Compound & Space group & Case & measured & Theory & Remark & Ionisation energy [eV] \\
\hline
magnesium tin arsenide (MgSn2As2) & R-3m & (11-20) surface, 6.1 Å film & - & SG4 & - & 4.16 \\
CBiO3 & - & neutral C-site vacancy (V_C) in a sheet, 40-atom cell & - & HISS & doubtful & 5.25 \\
CaIrO3-type magnesium metagermanate (110) & - & 5.4 Å film & - & HISS+SOC & - & 7.80 \\
Bi2Sb2S3Se3 & - & neutral Se-site vacancy (V_Se) (next to 3 Bi and 2 Sb) in a sheet, 30-atom cell & - & DFT-PBEsol & doubtful: it relaxed to a cell whose proportions differ from the given one's by over 8% & 5.30 \\
HfTeSe4 & P2/m & sheet, 3 layers & - & LAK & - & 5.63 \\
Sb2AsS2 & C2/m & sheet, 1 layer & - & rVV10 & - & 4.49 \\
double perovskite Sr2InNbO6 (010) & P2_1/c & 8.6 Å film & - & r²SCAN+D3(BJ)-ATM & - & 5.91 \\
TeAsCl & - & neutral Te-site vacancy (V_Te) in a sheet, 36-atom cell & - & SCAN+rVV10 & doubtful & 6.34 \\
CdSbO2F & P2_1/m & sheet, 2 layers & - & r²SCAN+D4 & - & 6.43 \\
In5Cl3I2 (010) & C2/m & 7.2 Å film & - & DFT (LDA) & doubtful: the cell's symmetry or starting geometry may have kept it from a lower structure & 5.27 \\
hafnium titanium oxide (Hf2TiO6) & P4_2/mnm & (001) surface, 9.4 Å film & - & HISS & - & 6.68 \\
Sr-Ca-Sn compound SrCaSn & - & (110) film, about 11 Å thick, with Mg for the outermost Ca & - & DFT-r2SCAN & - & 3.48 \\
CaBi2O4 & C2/m & (110) surface, 13.3 Å film & - & DFT (LDA) & - & 5.90 \\
scandium lead bismuth oxide (ScPb2BiO6) & P2_1/c & (010) surface, 11.7 Å film & - & DFT (LDA) & - & 6.18 \\
Cd4HgSeTe4 (010) & Cm & 6.8 Å film & - & DFT-PBEsol & - & 5.22 \\
hafnium platinum sulfide (HfPt2S6) & R-3 & sheet, 2 layers & - & HSE06+D3 & - & 6.79 \\
Mo2SSeTe2 & Cm & sheet, 1 layer & - & SCAN+rVV10 & doubtful & 5.27 \\
gallium tin iodide (Ga2SnI6) & R3 & sheet, 4 layers & - & rVV10 & - & 5.86 \\
zirconium(IV) sulfide (ZrS2) & P2_1/m & (100) surface, 19.2 Å film & ZrS2 (P-3m1): ionisation energy = 6.9 eV (single crystal, (001) face, photoemission threshold) & HISS & - & 6.99 \\
silver(I) fluoride (AgF) & P6_3/mmc & (10-10) surface, 5.3 Å film & - & DFT-r2SCAN & doubtful: the cell's symmetry or starting geometry may have kept it from a lower structure & 5.79 \\
gray arsenic & - & sheet, 1 layer & - & GAM & - & 5.39 \\
Al2BP3 (100) & Imm2 & 3.6 Å film & - & DFT-r2SCAN & - & 6.03 \\
silver metaborate (AgBO2) & C2/c & (001) surface, 3.8 Å film & - & r²SCAN+rVV10 & - & 6.52 \\
AcZnAsO (100) & P4/nmm & 4.1 Å film & - & DFT-PBEsol & - & 4.18 \\